Simulation summary

compound, space group, case, observed, theory, remark, result
As3GaInY, "C2/m, no. 12", -, -, PBE, -, formation energy from the elements -0.41 eV per atom
spinel zinc gallate, "Fd-3m, no. 227", -, bulk modulus = 233 GPa (spinel), SevenNet-0 (machine-learned potential), -, bulk modulus B0 165 GPa
AgAlMo3Nb3, "Pmm2, no. 25", +1.2% uniaxial deformation along [010], -, PBEsol, -, mean atomic volume 16.2 Å^3/atom
MgO2Zn, "P4/mmm, no. 123", -1.5% uniaxial deformation along [100], "MgO2Zn (alloy, P63mc): band gap = 4.5 eV (film)", PBE, -, calculated lowest direct bandgap 2.616 eV
Mo3SSe7W, -, "2D sheet, biaxial in-plane strain ε = +1%", -, PBE, doubtful, VBM depth below vacuum 5.45 eV
AlIn4N5, "C2/m, no. 12", -, -, PBEsol, -, shortest center-to-vertex distance in the Al coordination polyhedron 2.146 Å; longest center-to-vertex distance in the Al coordination polyhedron 2.155 Å
β-tellurium trioxide, -, external pressure of 15 GPa, TeO3 (R-3c) at ambient pressure: volume = 11.35 Å³/atom (diffraction), r2SCAN+rVV10, -, mean atomic volume 10.2 Å^3/atom
beta-silicon nitride, "P63/m, no. 176", -1.6% uniaxial deformation along [0001], "unstrained Si3N4 (P63/m): volume = 10.39 Å³/atom (150 K, diffraction)", SevenNet-l3i5 (machine-learned potential), -, mean atomic volume 10.5 Å^3/atom
NiFe, P2/m, -, "NiFe (alloy, Fm-3m): ordered moment = 2.6 μB (for Fe, neutron diffuse scattering)", PBE, -, density of states N(E) averaged over approximately EF ± 0.2 eV 0.809 states/eV per atom; spin polarisation of the electronic states near the Fermi level -59.05 %; highest spin magnetic moment among all atomic sites 2.654 Bohr magnetons
ClFSr, "P4/nmm, no. 129", lattice parameters set to BaFCl values, -, HSE06, -, calculated lowest direct bandgap 6.724 eV
Nd2O2S (neodymium oxysulfide), "P-3m1, no. 164", -, -, PBEsol, -, highest spin magnetic moment among all atomic sites 2.824 Bohr magnetons
RuNi, P3m1, -, -, PBE, -, density of states N(E) averaged over approximately EF ± 0.2 eV 1.364 states/eV per atom; Drude plasma energy ħω_p averaged over directions 5.448 eV; in-plane Drude plasma frequency 5.883 eV; unscreened plasma frequency along c 4.454 eV; direction-averaged ρλ 6.111 10⁻¹⁶ Ω m²; in-plane ρ0 × λ (⊥ c) 5.387 10⁻¹⁶ Ω m²
IrPdSi4Ti2, "Pm, no. 6", -, -, PBE, -, density of states N(E) averaged over approximately EF ± 0.2 eV 0.562 states/eV per atom
RbBaI3, Pnma, -, -, RPBE, -, calculated lowest direct bandgap 3.805 eV
Sc2Ru3Fe3C2, P-4m2, -, -, PBE, -, net spin moment 0.23 μB/atom
ScAlN2, P3m1, -, -, PBE, -, formation energy from the elements -1.49 eV per atom